DFT results

Compound  Symmetry  Case  Functional  Remark  Result  experiment
cubic ZrPt2In  No. 225  -  PBEsol  -  density of states within about 0.2 eV of the Fermi level 0.584 states/eV per atom; mean Fermi velocity 5.859 10⁵ m/s; shear modulus (Hill average) 24.59 GPa; Young's modulus (Hill average) 70.59 GPa; elastic constant C11 190.1 GPa; elastic constant C12 177.3 GPa  -
LaLuSe3  Pnma  -  r2SCAN  -  static permittivity 19.5  -
orthorhombic InGa2AlAs4  No. 25  +1.6% biaxial strain parallel to (100)  SOGGA  -  volume 24.3 Å³/atom  -
trigonal Ca3As2  No. 164  -  PBEsol+D3  doubtful: it includes the strain energy of another functional's geometry  energy of formation -1.25 eV/atom  -
monoclinic Ba5SrSe2Te4  No. 12  -  r2SCAN  doubtful  mean electron mass 0.40 m_e  -
SrRhGeSi2  I4mm  -  HSEsol  -  theoretical band gap 0.00 eV  -
trigonal Be6S5O  No. 157  -0.8% biaxial strain parallel to (0001)  r2SCAN  -  strain normal to the (0001) plane 0.260 %  -
Zr3Ti3Te4  Amm2  +2% uniaxial strain along [100], other dimensions held  rVV10  -  energy relative to the unstrained cell 4.786 meV/atom; uniaxial stress, positive in tension 3.086 GPa  -
cubic AlN  No. 216  -  r2SCAN  -  volume 10.4 Å³/atom  AlN (P63mc): volume = 10.43 Å³/atom (diffraction)
cubic CaMgZnAl  No. 216  at 4.5 GPa  LDA  -  volume 18.3 Å³/atom  -
AlB3P4  Cm  +0.8% biaxial strain in the (010) plane  CHGNet 0.3.0 (machine-learned potential)  -  energy relative to the unstrained cell 0.823 meV/atom; mean in-plane stress, positive in tension 1.249 GPa  -
CsRbLa2O4  P-6m2  -  HSE06  -  theoretical band gap 4.47 eV  -
rhombohedral Nb2GaC  No. 166  -  r2SCAN  -  density of states within about 0.2 eV of the Fermi level 0.433 states/eV per atom; mean Fermi velocity 5.042 10⁵ m/s; Drude plasma energy (mean over directions) 4.970 eV; Drude plasma energy (in the basal plane) 4.994 eV; Drude plasma energy (along c) 4.919 eV; resistivity times mean free path, ρλ (mean over directions) 11.95 10⁻¹⁶ Ω m²  -
rhombohedral ScCuGa2  No. 166  -  PBEsol  -  elastic constant C13 57.97 GPa; elastic constant C33 111.4 GPa; elastic constant C44 54.92 GPa; Drude plasma energy (mean over directions) 5.051 eV; Drude plasma energy (in the basal plane) 5.089 eV; Drude plasma energy (along c) 4.973 eV  -
orthorhombic PdSn2  No. 58  -  HSE06  -  density of states within about 0.2 eV of the Fermi level 0.350 states/eV per atom  -
trigonal ScAuS2  No. 156  -  SOGGA  -  hole mass (harmonic mean over directions) 0.386 m_e  -